{"compound": "tungsten molybdenum oxide WMoO6", "space_group": "P4mm, no. 99", "method": "SCAN", "remark": "doubtful", "electron effective mass [m0]": 0.26}
{"compound": "2H-WSe2", "system": "uniaxial [1-100] strain of -1.6%", "method": "vdW-DF-cx", "remark": "without LO-TO splitting", "maximum zone-center phonon frequency (no LO-TO splitting) [1/cm]": 302, "expt.": "unstrained WSe2 (P63/mmc): highest zone-centre phonon 310 cm⁻¹ (resonant Raman scattering)"}
{"compound": "magnesium manganese selenide Mg2MnSe3", "space_group": "C2/m, no. 12", "method": "LDA", "total magnetic moment per atom [μ_B/atom]": 0.00}
{"compound": "Sn2CO6", "space_group": "C2, no. 5", "method": "r²SCAN", "volume [Å3/atom]": 12.0}
{"compound": "Ag4In7Sn", "space_group": "P-43m", "method": "r2SCAN+D3(BJ)", "remark": "doubtful: it includes the strain energy of another functional's geometry", "formation energy from the elements [eV per atom]": -0.02}
{"compound": "hafnium titanium niobium nitride HfTiNbN3", "space_group": "P3m1, no. 156", "method": "PBE", "lattice constant a [Å]": 3.123, "unit-cell edge length c [Å]": 7.615, "crystal density [g/cm3]": 9.329, "average nearest-neighbor distance ⟨dNN⟩ [Å]": 2.184}
{"compound": "SrBaTi2O6", "space_group": "P4/mmm", "system": "on the lattice of SrBaHf2O6", "method": "PBE", "average nearest-neighbor distance ⟨dNN⟩ [Å]": 2.248, "average Ti-site bond length (6 nearest neighbors) [Å]": 2.092}
{"compound": "Cd2ZnSeTe2", "space_group": "Imm2", "system": "+2% biaxial strain in the (100) plane", "method": "LDA", "total energy per atom referenced to zero strain [meV atom⁻¹]": 6.265, "average of the two in-plane principal stresses (tension taken as positive) [GPa]": 1.697}
{"compound": "SbSI", "space_group": "P21/m", "method": "PBE+D3(BJ)", "crystal density [g/cm3]": 4.909, "average nearest-neighbor distance ⟨dNN⟩ [Å]": 2.723, "lattice constant a [Å]": 9.298, "unit cell dimension b [Å]": 4.050, "unit-cell edge length c [Å]": 10.09, "lattice angle β of the conventional cell [degrees]": 90.69, "expt.": "SbSI (phase not stated): density 5.23 g/cm³"}
{"compound": "strontium tantalum vanadium oxide SrTa4V2O16", "space_group": "Amm2, no. 38", "method": "PBE+U", "largest local magnetic moment (spin contribution) [μ_B]": 0.000}
{"compound": "magnesium zinc oxide Mg3ZnO4", "space_group": "Cmmm, no. 65", "system": "(001) biaxial strain, ε∥ = -3%, ε⊥ = 0", "method": "PBEsol", "total energy per atom referenced to zero strain [meV atom⁻¹]": 24.32, "average of the two in-plane principal stresses (tension taken as positive) [GPa]": -14.33}
{"compound": "MnCrS2Br2", "system": "sheet, on the lattice of CoCrS2Br2", "method": "PBEsol", "total magnetic moment per atom [μ_B/atom]": 1.00}
{"compound": "Ge6SSe5", "space_group": "P2/m, no. 10", "method": "PBE", "theoretical energy gap [eV]": 0.00}
{"compound": "indium gallium aluminum phosphide In3Ga2AlP6", "space_group": "P3m1, no. 156", "method": "PBEsol", "harmonic mean of the directional hole effective masses [m0]": 0.243}
{"compound": "cubic perovskite KMgF3", "method": "PBEsol+D3(BJ)", "electron effective mass [m0]": 0.51}
{"compound": "RuCo3Si4", "space_group": "R3", "method": "PBE", "total magnetic moment per atom [μ_B/atom]": 0.12}
{"compound": "hafnium platinum selenide HfPtSe4", "system": "sheet", "method": "PBE0@PBE", "IP [eV]": 5.72}
{"compound": "titanium palladium nickel silicide Ti2PdNiSi4", "space_group": "Pm, no. 6", "method": "PBE", "remark": "doubtful", "D(E) averaged from about 0.2 eV below to about 0.2 eV above EF [states/eV per atom]": 0.325}
{"compound": "rock-salt RbH", "space_group": "Fm-3m", "method": "PBEsol", "volume [Å3/atom]": 25.8, "expt.": "volume 27.35 Å³/atom (298 K, diffraction)"}
{"compound": "RuCu3Al8", "space_group": "C2", "method": "MACE-MPA-0 (machine-learned potential)", "bulk modulus K [GPa]": 113}
{"compound": "Co2PtNi2", "space_group": "R-3m", "system": "+1.6% biaxial strain in the (0001) plane, other dimensions held", "method": "PBEsol", "total magnetic moment per atom [μ_B/atom]": 1.03}
{"compound": "barium titanium zirconium oxide Ba2TiZrO6", "space_group": "P4/mmm, no. 123", "system": "pressurized to 4.5 GPa", "method": "PBEsol", "remark": "doubtful", "electron effective mass [m0]": 0.64}
{"compound": "strontium calcium tin oxide SrCaSn2O6", "space_group": "P4/mmm, no. 123", "method": "PBE", "bulk modulus K [GPa]": 146}
{"compound": "Zr3HfO8", "space_group": "P-4m2", "system": "+2.25% biaxial strain in the (001) plane, other dimensions held", "method": "PBE", "theoretical energy gap [eV]": 3.78}
{"compound": "lead lanthanum zirconium oxide PbLa2ZrO6", "space_group": "P21/c, no. 14", "method": "PBEsol", "electron effective mass [m0]": 0.71}
{"compound": "titanium niobium nitride TiNb2N3", "space_group": "C2/m, no. 12", "method": "PBE", "frequency of the lowest Γ-point optical mode (negative values denote imaginary frequencies) [1/cm]": -103.3}
{"compound": "lanthanum tantalum oxide LaTaO4", "space_group": "P2/c, no. 13", "system": "+4.5% shear, axes [001] and [010]", "method": "PBE", "remark": "doubtful", "electron effective mass [m0]": 1.79}
{"compound": "InGa3Sb3As", "space_group": "Cm, no. 8", "method": "LDA", "remark": "without LO-TO splitting", "maximum zone-center phonon frequency (no LO-TO splitting) [1/cm]": 248}
{"compound": "SiO2", "space_group": "P6222, no. 180", "system": "uniaxial [1-100] strain of +1.5%", "method": "non-SCC DFTB (tight binding)", "volume [Å3/atom]": 13.1, "expt.": "unstrained SiO2 (P6222): volume 13.23 Å³/atom (diffraction)"}
{"compound": "potassium copper hydride KCuH3", "space_group": "Pm-3m, no. 221", "method": "PBE", "frequency of the lowest Γ-point optical mode (negative values denote imaginary frequencies) [1/cm]": 181.2}
{"compound": "calcium zirconium tin oxide Ca2ZrSnO6", "space_group": "P4/mmm, no. 123", "system": "pressurized to 10 GPa", "method": "PBE", "volume change [%]": -5.591}
{"compound": "Zn2SiO4", "space_group": "I-42d, no. 122", "system": "+2.25% shear, axes [110] and [001]", "method": "PBE", "total energy per atom referenced to zero strain [meV atom⁻¹]": 1.246, "shear component of the stress tensor [GPa]": 1.502}